Q: What does PBEsol+D3(BJ) give for InGa$_2$AlO$_6$ in Cm?
A: The calculated lowest direct band-gap energy E$_{dir}$ is 2.425 eV.

Task: estimate the DFT-PBE result for ZrSi7C8 in P3m1.
Answer: calculated lowest direct band-gap energy E$_{dir}$ 1.012 eV

Task: estimate the HSE06@PBE result for MgCdSn$_2$O$_6$ in R3 (under an applied pressure of 3 GPa).
Answer: calculated lowest direct band-gap energy E$_{dir}$ 3.321 eV

Q: What does DFT-PBEsol give for Ga2AlAs3 in P3m1 (on the lattice of Ga2AlP3)?
A: The calculated lowest direct band-gap energy E$_{dir}$ is 1.504 eV.

Task: estimate the vdW-DF-cx result for ScBN$_2$ in R3.
Answer: calculated lowest direct band-gap energy E$_{dir}$ 0.593 eV

Q: What does HSE06@PBE give for MgZn$_2$O$_3$ in P3m1 (-1% uniaxial strain parallel to [1-100])?
A: The calculated lowest direct band-gap energy E$_{dir}$ is 3.068 eV.
In experiments on MgZn2O3 (alloy, P63mc), the band gap is 3.99 eV (film, optical transmission).

Q: What does PBEsol+D3 give for Cd₂SeSO₈ in Pm (biaxially strained by -1% in the (001) plane)?
A: The calculated lowest direct band-gap energy E$_{dir}$ is 2.350 eV.

Task: estimate the DFT-PBE result for KLiH₂O₂ in Amm2.
Answer: calculated lowest direct band-gap energy E$_{dir}$ 3.080 eV

Task: estimate the DFT (LDA) result for YSeH in P-6m2 (+1.2% uniaxial strain parallel to [11-20]).
Answer: calculated lowest direct band-gap energy E$_{dir}$ 1.594 eV

Q: What does PBE+D3 give for Ga$_5$As$_4$Sb in Cm?
A: The calculated lowest direct band-gap energy E$_{dir}$ is 0.238 eV.

Task: estimate the SCAN result for cubic SrTiO$_3$.
Answer: calculated lowest direct band-gap energy E$_{dir}$ 2.613 eV
As measured, it has a smallest direct gap of 3.75 eV (cubic perovskite).

Q: What does HSE06@PBE give for In$_2$SeS in P-6m2?
A: The calculated lowest direct band-gap energy E$_{dir}$ is 1.198 eV.

Q: What does DFT-PBE give for Sn4S2TeSe in Pm?
A: The calculated lowest direct band-gap energy E$_{dir}$ is 0.820 eV.

Q: What does DFT-HSE06 give for BaO in P4/nmm?
A: The calculated lowest direct band-gap energy E$_{dir}$ is 4.274 eV.
When BaO (NaCl type, Fm-3m) is measured, the smallest direct gap is 3.98 eV (single crystal, 2 K, direct gap at X point).

Task: estimate the DFT-PBE result for WMoSe3Te in P3m1 (-1% biaxial strain in the (0001) plane).
Answer: calculated lowest direct band-gap energy E$_{dir}$ 0.866 eV

Q: What does vdW-DF-cx give for Mn$_2$P$_2$S$_3$Se$_3$ in R3 (+1% (0001) biaxial strain)?
A: The calculated lowest direct band-gap energy E$_{dir}$ is 1.095 eV.

Q: What does PW91 give for Sr2ScNbO6 in P4/mmm?
A: The calculated lowest direct band-gap energy E$_{dir}$ is 0.960 eV.

Q: What does DFT-PBEsol give for PbGe$_2$Te$_3$ in P-3m1 (+1% (0001) biaxial strain)?
A: The calculated lowest direct band-gap energy E$_{dir}$ is 0.512 eV.

Task: estimate the DFT-HSE06 result for HfTi3O8 in C2/m (+3.6% biaxial strain in the (001) plane, other dimensions held).
Answer: calculated lowest direct band-gap energy E$_{dir}$ 3.178 eV

Task: estimate the mBJ result for h-BN in P6$_3$/mmc (+1.5% uniaxial strain parallel to [1-100]).
Answer: calculated lowest direct band-gap energy E$_{dir}$ 5.288 eV
Experimentally, BN (hexagonal layered, P63/mmc) has a smallest direct gap of 6.36 eV (film, 300 K, photocurrent excitation spectroscopy).

Task: estimate the DFT-PBE result for ZnSnO$_3$ in R32 (+2% (0001) biaxial strain).
Answer: calculated lowest direct band-gap energy E$_{dir}$ 1.235 eV
Measurements on unstrained ZnSnO3 (R-3) find an optical gap of 3.7 eV (at an unstated temperature, by optical absorption).

Q: What does WC give for CdZn$_4$S$_4$Te in R3m?
A: The calculated lowest direct band-gap energy E$_{dir}$ is 0.177 eV.

Q: What does DFT-HSE06 give for Sc2BiAlO6 in P-6m2 (at 16 GPa)?
A: The calculated lowest direct band-gap energy E$_{dir}$ is 2.696 eV.

Task: estimate the WC result for hexagonal GaN.
Answer: calculated lowest direct band-gap energy E$_{dir}$ 1.639 eV
As measured, GaN (P63mc) has a band gap of 3.4 eV (wurtzite, at Γ).